CuSc2ZrO (space group P4/mmm) / GGA-PBEsol / c33 289.3 GPa / c44 64.62 GPa / direction-averaged Drude plasma frequency 3.598 eV / Drude plasma frequency for light polarized in the basal plane 3.103 eV / c-axis Drude plasma frequency 4.424 eV / direction-averaged resistivity scaling figure of merit (ρ0λ) 15.03 10⁻¹⁶ Ω m²
CaNiF6 (calcium nickel fluoride) (space group R-3, #148) / HSE06 hybrid DFT / volume 14 Å³ per atom
NbMo2C2N (space group Amm2, #38) / r2SCAN meta-GGA / min. optical phonon freq. at Γ (imag. as negative) 249.8 cm⁻¹
MgWSe4 (magnesium tungsten selenide) (space group C2/c, #15) / HSE06 hybrid DFT / calculated direct band gap 0.729 eV
Li5BrI4 (space group I4/mmm, #139) / PBEsol+D3(BJ) / volume 23 Å³ per atom
Mg3Cu2Tl (space group P4/mmm) / HSE06 hybrid DFT / electronic density of states near the Fermi level (within about 0.2 eV) 0.285 states/eV per atom
Ni6Au3Zn2Cu intermetallic (space group C2/m, #12) / GGA-PBEsol / mixing enthalpy with respect to P4/mmm Ni2AuZn and P4/mmm Ni2AuCu 7.019 meV/atom / Poisson's ratio (Hill) 0.349 / polycrystalline longitudinal elastic wave velocity vl 4.675 km s⁻¹ / S-wave velocity of the polycrystalline material 2.252 km s⁻¹ / elastic-constant Debye temperature TD 324.5 K
Cu2HgGeS2Se2 (space group C2, #5) / GGA-PBEsol / volume 21 Å³ per atom
Mn3Si2Al (space group Cmmm, #65), in the Mn3Ga2Al lattice / PBEsol+DMFT / calculated energy gap 0.0 eV
Fe2RuZn3 intermetallic (space group P4/mmm, #123), in the Fe2RuAl3 lattice / AM05 / electronic density of states near the Fermi level (within about 0.2 eV) 0.891 states/eV per atom / electron spin polarization in an energy window around EF -52.98 % / largest local magnetic moment (spin contribution) 2.171 μB
Nb2CuCS2 (space group P3m1, #156) / TM / electronic density of states near the Fermi level (within about 0.2 eV) 0.276 states/eV per atom
SnZn4Se5 (tin zinc selenide) (space group Imm2, #44) / HSE06 hybrid DFT (remark: without LO-TO splitting) / highest-frequency Γ mode without LO–TO splitting 221 cm⁻¹
Y2AuAg intermetallic (space group Amm2, #38) / PET-OMat-S (machine-learned potential) / volume 24 Å³ per atom
Ir2CoNiCu2Al6 (space group I4mm, #107) / GGA-PBEsol / polycrystalline longitudinal elastic wave velocity vl 5.996 km s⁻¹ / S-wave velocity of the polycrystalline material 3.361 km s⁻¹ / elastic-constant Debye temperature TD 478.7 K
NbReS3Se (space group P3m1, #156) / r2SCAN+D3(BJ)+SOC / electronic density of states near the Fermi level (within about 0.2 eV) 0.689 states/eV per atom
Cs2SCl4IBr (space group I4mm, #107) / HSE06 hybrid DFT (remark: without LO-TO splitting) / highest-frequency Γ mode without LO–TO splitting 334 cm⁻¹
alpha-N (space group Pa-3, #205) / vdW-DF3-opt1 (remark: without LO-TO splitting) / highest-frequency Γ mode without LO–TO splitting 2332 cm⁻¹ [experimental value: highest zone-centre phonon 2328 cm⁻¹ (Raman)]
Mg3Y3IrSi2 (magnesium yttrium iridium silicide) (space group P-62m, #189) / GGA-PBEsol / min. optical phonon freq. at Γ (imag. as negative) 96.40 cm⁻¹ / phonon-limited in-plane resistivity ρab at room temperature 33.24 micro-ohm cm / ρph(300 K) along c 48.97 micro-ohm cm / λ 0.265 / mean free path of electrons at room temperature 6.959 nm
La2Zn2AsSbO2 (space group P4mm, #99), (001)-plane biaxial strain: +2.4% / GAM / min. optical phonon freq. at Γ (imag. as negative) 36.47 cm⁻¹
HfScCu (space group I4mm), on the lattice of HfTiCu / HSE06 hybrid DFT / electronic density of states near the Fermi level (within about 0.2 eV) 0.882 states/eV per atom / mean Fermi velocity ⟨vF⟩ 2.867 10⁵ m/s
Al4GaAs5 (space group Imm2) / GFN1-xTB (tight binding) / volume 22 Å³ per atom
Y3AlN (yttrium aluminum nitride) (space group Pm-3m, #221) / DFT-LDA / compression modulus 101 GPa
Pb4SiGe5 (space group Cm, #8), in the Sn4SiGe5 lattice / r2SCAN meta-GGA / electronic density of states near the Fermi level (within about 0.2 eV) 0.086 states/eV per atom
RbHgScF6 (rubidium mercury scandium fluoride) (space group P312, #149), uniaxially strained by +1.2% along [11-20] / GGA-PBEsol / static dielectric constant κ 8